| crystal | symmetry | case | method | remark | result | measured |
|---|---|---|---|---|---|---|
| Ni6PSn2 | P-62m | - | DFT-PBEsol | - | density of states at the Fermi level 0.264 states/eV per atom | - |
| VZr2CN2 | P3m1 | - | DFT-PBE | - | density of states within about 0.2 eV of the Fermi level 0.420 states/eV per atom; Drude plasma energy (mean over directions) 4.157 eV; Drude plasma energy (in the basal plane) 4.378 eV; Drude plasma energy (along c) 3.673 eV; resistivity times mean free path, ρλ (mean over directions) 12.66 10⁻¹⁶ Ω m²; resistivity times mean free path, ρλ (in the basal plane) 11.04 10⁻¹⁶ Ω m² | - |
| ordered Sn0.5Si0.5O2 | Cc | uniaxial strain ∥ [010]: +1.2% | rigid-ion Morse (force field) | doubtful: it relaxed to a cell whose proportions differ from the given one's by over 8% | energy relative to the unstrained cell 0.541 meV/atom; uniaxial stress, positive in tension 0.881 GPa | - |
| Ta2O5 | Cmmm | +3% uniaxial strain along [001] | RPBE | - | energy relative to the unstrained cell 24.24 meV/atom; uniaxial stress, positive in tension 17.55 GPa | - |
| hafnium ditelluride (HfTe2) | P-3m1 | pressure: 2 GPa | DFT (LDA) | - | density of states within about 0.2 eV of the Fermi level 0.313 states/eV per atom; mean Fermi velocity 6.014 10⁵ m/s | - |
| gallium(II) sulfide (GaS) | - | nanosheet, +1.5% in-plane biaxial strain | HSE06@PBE | - | electron affinity 3.5 eV | - |
| NaLiAl2O4 | Pc | -2% biaxial strain in the (100) plane | WC | - | mean electron mass 0.44 electron masses | - |
| CuAlW2O8 | C2/c | - | B3LYP | - | calculated smallest direct gap 2.323 eV | - |
| Ba4Zr3MnO12 | P4/mmm | - | PBE+U | - | volume 15 Å³ per atom | - |
| VMnFe4 | P63mc | - | DFT-PBE | doubtful | density of states within about 0.4 eV of the Fermi level 1.172 states/eV per atom; spin polarisation near the Fermi level -13.36 %; largest spin moment on one atom 3.376 μB | - |
| ordered Ge0.5625Si0.4375 | Pm | -1.2% isotropic strain within the (100) plane | GFN1-xTB (tight binding) | - | energy relative to the unstrained cell 3.004 meV/atom; mean in-plane stress, positive in tension -1.740 GPa | - |
| ordered Cd0.5Hg0.5S0.5Se0.5 | Pmm2 | - | r2SCANh | - | calculated band gap 0.8 eV | - |
| ordered In0.5Ga0.5P0.5As0.5 | P3m1 | shear strain of +1.8% between the [1-100] and [11-20] directions | DFT-PBE | - | mean distance to the nearest neighbour 2.504 Å; shortest distance from P to its first shell of neighbours 2.473 Å; longest distance from P to its first shell of neighbours 2.583 Å | - |
| PbZn4S4Se | R3m | - | DFT-PBEsol | - | density 5.052 g/cm³; mean distance to the nearest neighbour 2.387 Å; lattice constant a 3.880 Å; lattice constant c 51.13 Å; mean distance from the Pb site to its 4 nearest neighbours 2.801 Å | - |
| ordered Mg0.75Cd0.25Ge0.5Si0.5N2 | P1 | - | PET-OMat-S (machine-learned potential) | - | energy of formation -0.8 eV per atom | - |
| WMoO6 | P4/mmm | at 4 GPa | DFT-PBEsol | - | density of states within about 0.2 eV of the Fermi level 0.075 states/eV per atom | - |
| Al2O2Se | I4/mmm | - | DFT (LDA) | - | volume 12 Å³ per atom | - |
| AgCuCoSn | F-43m | - | DFT-PBEsol | - | net moment 0.2 μB per atom | - |
| Si2GeSn | P3m1 | - | DFT-PBE | doubtful: it includes the strain energy of another functional's geometry | energy of formation 0.1 eV per atom | - |
| antifluorite magnesium plumbide | - | pressure: 4.5 GPa | DFT-PBEsol | - | volume 24 Å³ per atom | Mg2Pb (Fm-3m) at ambient pressure: volume = 26.38 Å³/atom (293 K, diffraction) |
| ordered Sn0.5Ge0.5O2 | Cmmm | -1% isotropic strain within the (001) plane | CHGNet 0.3.0 (machine-learned potential) | - | volume 11 Å³ per atom | - |
| BaLi2Se2 | I4/mmm | - | DFT-PBE | - | energy of formation -1.6 eV per atom | - |
| ordered PdPtGe0.5Si0.5 | P-6m2 | in the Pd2Ni2GeSi lattice | DFT-PBEsol | - | density of states within about 0.2 eV of the Fermi level 0.449 states/eV per atom | - |
| zirconium silicate (ZrSiO4) | F222 | - | SevenNet-0+D3(BJ) (machine-learned potential) | - | energy of formation -2.9 eV per atom | ZrSiO4 (tetragonal, I41/amd): formation enthalpy = -1990 kJ/mol |
| 1T-platinum diselenide | P-3m1 | shear strain of +0.75% between the [1-100] and [0001] directions | PBE+D3(BJ) | - | mean distance to the nearest neighbour 2.525 Å; shortest distance from Pt to its first shell of neighbours 2.525 Å; longest distance from Pt to its first shell of neighbours 2.528 Å | - |
| PtGe2 | Pnnm | +2% biaxial strain in the (001) plane | DFT-PBEsol | - | density of states within about 0.2 eV of the Fermi level 0.366 states/eV per atom; energy relative to the unstrained cell 10.81 meV/atom; mean in-plane stress, positive in tension 5.326 GPa | - |
| InGaN2 | P3m1 | P3m1 order with 50% unlike pairs | DFT (LDA) | - | energy relative to the P3m1 order with 25% unlike pairs -0.763 meV/atom | - |
| TiMo2Si2C5 | R3m | - | SevenNet-0 (machine-learned potential) | - | elastic constant C44 22.11 GPa; Poisson's ratio (Hill average) 0.421; longitudinal speed of sound in a polycrystal 7.335 km/s; transverse speed of sound in a polycrystal 2.710 km/s; elastic Debye temperature 401.8 K | - |
| Hf2TiVO8 | P-42m | - | MACE-MPA-0 (machine-learned potential) | without LO-TO splitting | top optical phonon 765 cm⁻¹ | - |
| Ge5Si | Imm2 | -0.5% isotropic strain within the (001) plane | DFT-PBEsol | - | volume 22 Å³ per atom | - |
| AlGaAs2 | P-4m2 | - | DFT-PBEsol | - | calculated band gap 1.1 eV | - |
| NbNCl | Pmn21 | - | TPSS | doubtful: it includes the strain energy of another functional's geometry | energy of formation -1.0 eV per atom | - |